Formula	Space group	System	Functional	Calculated bandgap [eV]	experiment
MoN2	P-6m2, #187	at p = 16 GPa	DD-RSH-CAM	1.3	-
W2O2Cl3F3	Pm, #6	-	HSE06 hybrid DFT	0.0	-
HfTiTa2Ge2	I4mm	-	HSE06 hybrid DFT	0.0	-
InAlB2Sb3P	Pmm2	-	r2SCAN+SOC	0.0	-
ordered CaCd0.5Zn0.5Te2	I-4, #82	-	mTASK	3.8	-
Rb2KAu3Bi2	R-3m, #166	at p = 1 GPa	HSE06 hybrid DFT	1.4	-
GeSi5	I-4m2, #119	-	SCAN0	1.9	-
TiNi2	Fd-3m, #227	ε_[001] = +0.8%, uniaxial	HSE06 hybrid DFT	0.0	-
Sr2V2O7	C2/m, #12	fixed Ba2V2O7 cell	HSE06 hybrid DFT	4.8	unstrained Sr2V2O7 (P-1): band gap 2.97 eV (powder, UV-visible absorption edge)
GaAl5SbAs5	P3m1	-4.5% biaxial strain in the (0001) plane	HSE06 hybrid DFT	0.5	-
chalcopyrite ZnSnP2	-	biaxial ε_∥ = -1%, (001) plane	DFT-LDA	0.7	ZnSnP2 (chalcopyrite, I-42d): band gap 1.45 eV (300 K, direct, undoped)
TiCuAl4	Cmmm, #65	-	DFT-LDA	0.0	-
Ba2ScTaO6	Fm-3m, #225	fixed Ba2FeTaO6 cell	r2SCAN meta-GGA	3.7	unstrained Ba2ScTaO6 (Fm-3m): band gap 4.66 eV (powder, diffuse reflectance)
2H-SiC	P63mc, #186	biaxial ε_∥ = +1.6%, (11-20) plane	r2SCAN meta-GGA	2.5	unstrained SiC (2H, P63mc): band gap 3.2 eV
LaZnAl	Imm2, #44	biaxial ε_∥ = -2%, (001) plane	HSE06 hybrid DFT	0.0	-
Ga2AlAs3	P63mc, #186	-	B3PW91	2.0	-
CuSiSbS	R3m, #160	fixed CuSiAsS cell	HISS	1.1	-
ordered Ti0.8Zr0.2SSe	P3m1, #156	-	MS-PBEl	0.0	-
stannite Cu2ZnGeSe4	-	-	PBEsol0	1.6	Cu2ZnGeSe4 (phase not stated): band gap 1.57 eV (300 K, direct, average or recommended value)
ordered In0.4Al0.6P	I-4m2, #119	-	WC	1.3	-
LaFeCoP2	I-4m2	-	HSE12s	0.0	-
ordered Rb2Se0.5Te0.5	R-3m, #166	-	r2SCAN meta-GGA	2.2	-
CrTiSi2C4	P3m1	-	r2SCAN meta-GGA	0.0	-
ordered Mg0.5Zn0.5S	Pna21, #33	biaxial ε_∥ = +1%, (001) plane	HSE06 hybrid DFT	3.9	-
Y6ZnAg	I4/mmm	-	HSE06 hybrid DFT	0.0	-
MgLa2SnO6	R-3, #148	ε_[0001] = +0.8%, uniaxial	HSE06 hybrid DFT	6.0	-
ordered InP0.5Sb0.5	R3m, #160	-	HSE06 hybrid DFT	0.0	-
Sr2Sn	Fm-3m, #225	-	DFT (PBEsol)	0.4	-
Cs2AgBiBr6 double perovskite	-	at p = 2 GPa	TASK	2.1	Cs2AgBiBr6 (double perovskite, Fm-3m) at ambient pressure: band gap 1.95 eV
rhombohedral BaTiO3	R3m, #160	biaxial ε_∥ = +1.6%, (0001) plane	r2SCANh	3.8	unstrained BaTiO3 (P4mm): band gap 3.25 eV
ScTaC2	R-3m, #166	fixed YTaC2 cell	HSE06 hybrid DFT	0.0	-
wurtzite-derived Mg2PN3	-	biaxial ε_∥ = -1%, (100) plane	DD-RSH-CAM	6.2	unstrained Mg2PN3 (Cmc21): band gap 5.3 eV (powder, N K-edge X-ray emission and absorption spectroscopy)